At the DFT (r2SCAN) level, W3Mo in P4/nmm shows a ρ_ph(300 K) in the ab plane of 5.667 micro-ohm cm, a 300 K lattice-scattering resistivity along c of 6.228 micro-ohm cm, a λ_e-ph of 0.270 and a mean free path of electrons at 300 K of 17.15 nm.

According to DFT (r2SCAN), YCoAl5 in P4/mmm has a ρ_ph(300 K) in the ab plane of 7.672 micro-ohm cm, a 300 K lattice-scattering resistivity along c of 25.14 micro-ohm cm, a λ_e-ph of 0.195 and a mean free path of electrons at 300 K of 18.70 nm.

At the DFT (r2SCAN) level, HfTiAuCu in P4mm shows a ρ_ph(300 K) in the ab plane of 16.55 micro-ohm cm, a 300 K lattice-scattering resistivity along c of 30.02 micro-ohm cm, a λ_e-ph of 0.293 and a mean free path of electrons at 300 K of 7.048 nm.

According to DFT (PBEsol), ScAg5Si in P4/mmm (in the unit cell of ScPt5Si) has a ρ_ph(300 K) in the ab plane of 10.90 micro-ohm cm, a 300 K lattice-scattering resistivity along c of 14.54 micro-ohm cm, a λ_e-ph of 0.342 and a mean free path of electrons at 300 K of 7.998 nm.

According to DFT (r2SCAN), PdAuNiSn in P3m1 has a ρ_ph(300 K) in the ab plane of 14.08 micro-ohm cm, a 300 K lattice-scattering resistivity along c of 19.26 micro-ohm cm, a λ_e-ph of 0.349 and a mean free path of electrons at 300 K of 8.906 nm.

According to DFT (r2SCAN), TaW2Mo3 in P4/mmm has a ρ_ph(300 K) in the ab plane of 4.764 micro-ohm cm, a 300 K lattice-scattering resistivity along c of 5.369 micro-ohm cm, a λ_e-ph of 0.236 and a mean free path of electrons at 300 K of 19.44 nm.

As measured, Mo2C (Pbcn) has an electron–phonon coupling constant of 0.51 (polycrystal, by McMillan's formula, inverted McMillan formula). As measured, Mo2C (hexagonal, P63/mmc) has a resistivity of 41 μΩ cm (single crystal, along c, approximate, annealed at 2200 C for 4 h). As measured, Mo2C (phase not stated) has a resistivity of 57 μΩ cm. At the DFT (PBEsol) level, Mo2C in P-3m1 shows a ρ_ph(300 K) in the ab plane of 13.39 micro-ohm cm, a 300 K lattice-scattering resistivity along c of 8.027 micro-ohm cm, a λ_e-ph of 0.439 and a mean free path of electrons at 300 K of 7.210 nm.

At the DFT (PBEsol) level, ZrAgPdAl in I-4m2 (in the unit cell of ZrRhPdAl) shows a ρ_ph(300 K) in the ab plane of 30.94 micro-ohm cm, a 300 K lattice-scattering resistivity along c of 58.04 micro-ohm cm, a λ_e-ph of 0.328 and a mean free path of electrons at 300 K of 6.523 nm.

At the DFT (r2SCAN) level, ScTiSnN in P-6m2 shows a ρ_ph(300 K) in the ab plane of 19.40 micro-ohm cm, a 300 K lattice-scattering resistivity along c of 186.2 micro-ohm cm, a λ_e-ph of 0.479 and a mean free path of electrons at 300 K of 5.715 nm.

At the DFT (r2SCAN) level, Ba2SrCd2 in P-3m1 (on the lattice of Ba2SrIn2) shows a ρ_ph(300 K) in the ab plane of 119.7 micro-ohm cm, a 300 K lattice-scattering resistivity along c of 67.17 micro-ohm cm, a λ_e-ph of 0.611 and a mean free path of electrons at 300 K of 3.093 nm.

According to DFT (r2SCAN), Y2WMo in P4mm has a ρ_ph(300 K) in the ab plane of 28.28 micro-ohm cm, a 300 K lattice-scattering resistivity along c of 55.01 micro-ohm cm, a λ_e-ph of 0.484 and a mean free path of electrons at 300 K of 4.073 nm.

According to DFT (r2SCAN), LaPdGa2Si in I4mm has a ρ_ph(300 K) in the ab plane of 24.47 micro-ohm cm, a 300 K lattice-scattering resistivity along c of 24.64 micro-ohm cm, a λ_e-ph of 0.387 and a mean free path of electrons at 300 K of 9.075 nm.

At the DFT (r2SCAN) level, SrRuIrAs2 in I-4m2 shows a ρ_ph(300 K) in the ab plane of 43.63 micro-ohm cm, a 300 K lattice-scattering resistivity along c of 81.25 micro-ohm cm, a λ_e-ph of 0.478 and a mean free path of electrons at 300 K of 4.566 nm.

According to DFT (PBEsol), CaNi2Ge2 in I4/mmm has a ρ_ph(300 K) in the ab plane of 18.68 micro-ohm cm, a 300 K lattice-scattering resistivity along c of 15.61 micro-ohm cm, a λ_e-ph of 0.410 and a mean free path of electrons at 300 K of 6.079 nm.

According to DFT (PBEsol), Sc4SbS4 in I4/m (in the unit cell of Sc4AsS4) has a ρ_ph(300 K) in the ab plane of 35.43 micro-ohm cm, a 300 K lattice-scattering resistivity along c of 26.21 micro-ohm cm, a λ_e-ph of 0.237 and a mean free path of electrons at 300 K of 9.652 nm.

At the DFT (r2SCAN) level, Ru2Ni in I4/mmm shows a ρ_ph(300 K) in the ab plane of 10.57 micro-ohm cm, a 300 K lattice-scattering resistivity along c of 17.72 micro-ohm cm, a λ_e-ph of 0.610 and a mean free path of electrons at 300 K of 4.738 nm.

According to DFT (PBEsol), Pd5AuCu2 in I4/mmm (remark: doubtful) has a ρ_ph(300 K) in the ab plane of 6.507 micro-ohm cm, a λ_e-ph of 0.222 and a mean free path of electrons at 300 K of 15.23 nm.

Measurements on Ti3AlCN (MAX phase, P63/mmc) find a resistivity of 40 μΩ cm (300 K, residual resistivity ratio 1.5). At the DFT (r2SCAN) level, Ti3AlCN in P-3m1 shows a ρ_ph(300 K) in the ab plane of 36.70 micro-ohm cm, a 300 K lattice-scattering resistivity along c of 157.5 micro-ohm cm, a λ_e-ph of 0.365 and a mean free path of electrons at 300 K of 5.793 nm.

According to DFT (PBEsol), TiPd2Cu in I4/mmm (in the unit cell of HfPd2Cu) has a ρ_ph(300 K) in the ab plane of 17.47 micro-ohm cm, a 300 K lattice-scattering resistivity along c of 11.57 micro-ohm cm, a λ_e-ph of 0.191 and a mean free path of electrons at 300 K of 9.488 nm.

According to DFT (r2SCAN), MgZrAg in P63/mmc has a ρ_ph(300 K) in the ab plane of 108.4 micro-ohm cm, a 300 K lattice-scattering resistivity along c of 18.00 micro-ohm cm, a λ_e-ph of 0.509 and a mean free path of electrons at 300 K of 4.152 nm.

At the DFT (r2SCAN) level, Y2Al2Se in R-3m (in the unit cell of Y2Ga2Se) shows a ρ_ph(300 K) in the ab plane of 37.24 micro-ohm cm, a 300 K lattice-scattering resistivity along c of 35.39 micro-ohm cm, a λ_e-ph of 0.296 and a mean free path of electrons at 300 K of 8.670 nm.

According to DFT (r2SCAN), Ta2NbC3 in P4/nmm has a ρ_ph(300 K) in the ab plane of 19.18 micro-ohm cm, a 300 K lattice-scattering resistivity along c of 46.33 micro-ohm cm, a λ_e-ph of 0.824 and a mean free path of electrons at 300 K of 4.210 nm.

According to DFT (PBEsol), LuPd2Si2 in I4/mmm has a ρ_ph(300 K) in the ab plane of 23.27 micro-ohm cm, a 300 K lattice-scattering resistivity along c of 9.758 micro-ohm cm, a λ_e-ph of 0.415 and a mean free path of electrons at 300 K of 7.462 nm.

According to DFT (r2SCAN), V2Re in P-3m1 has a ρ_ph(300 K) in the ab plane of 6.624 micro-ohm cm, a 300 K lattice-scattering resistivity along c of 5.534 micro-ohm cm, a λ_e-ph of 0.202 and a mean free path of electrons at 300 K of 14.74 nm.

According to DFT (r2SCAN), CaPtSiGe2 in I4mm has a ρ_ph(300 K) in the ab plane of 21.08 micro-ohm cm, a 300 K lattice-scattering resistivity along c of 26.35 micro-ohm cm, a λ_e-ph of 0.533 and a mean free path of electrons at 300 K of 7.742 nm.

At the DFT (r2SCAN) level, TaTiMo4 in P-3m1 shows a ρ_ph(300 K) in the ab plane of 10.42 micro-ohm cm, a 300 K lattice-scattering resistivity along c of 10.45 micro-ohm cm, a λ_e-ph of 0.383 and a mean free path of electrons at 300 K of 8.162 nm.

According to DFT (r2SCAN), TiNbMo3 in R3m has a ρ_ph(300 K) in the ab plane of 12.11 micro-ohm cm, a 300 K lattice-scattering resistivity along c of 12.53 micro-ohm cm, a λ_e-ph of 0.346 and a mean free path of electrons at 300 K of 8.190 nm.

According to DFT (r2SCAN), Ba2CuZnGa2 in P-6m2 has a ρ_ph(300 K) in the ab plane of 48.01 micro-ohm cm, a λ_e-ph of 0.837 and a mean free path of electrons at 300 K of 2.368 nm.

According to DFT (r2SCAN), CdZr2N in R-3m (in the unit cell of MgZr2N) has a ρ_ph(300 K) in the ab plane of 35.58 micro-ohm cm, a 300 K lattice-scattering resistivity along c of 50.30 micro-ohm cm, a λ_e-ph of 0.670 and a mean free path of electrons at 300 K of 4.255 nm.

At the DFT (PBEsol) level, AuNiTe2 in R-3m (in the unit cell of AgNiTe2) shows a ρ_ph(300 K) in the ab plane of 19.86 micro-ohm cm, a 300 K lattice-scattering resistivity along c of 26.75 micro-ohm cm, a λ_e-ph of 0.795 and a mean free path of electrons at 300 K of 4.397 nm.

At the DFT (r2SCAN) level, Ta2GaC in R3m shows a ρ_ph(300 K) in the ab plane of 11.71 micro-ohm cm, a 300 K lattice-scattering resistivity along c of 64.32 micro-ohm cm, a λ_e-ph of 0.373 and a mean free path of electrons at 300 K of 8.625 nm.

In experiments on LaCo2B2 (I4/mmm) at ambient pressure, the resistivity is 70 μΩ cm (polycrystal, 300 K, DC four-probe). At the DFT (r2SCAN) level, LaCo2B2 in I4/mmm (at a pressure of 3 GPa) shows a ρ_ph(300 K) in the ab plane of 25.07 micro-ohm cm, a 300 K lattice-scattering resistivity along c of 17.15 micro-ohm cm, a λ_e-ph of 0.333 and a mean free path of electrons at 300 K of 7.278 nm.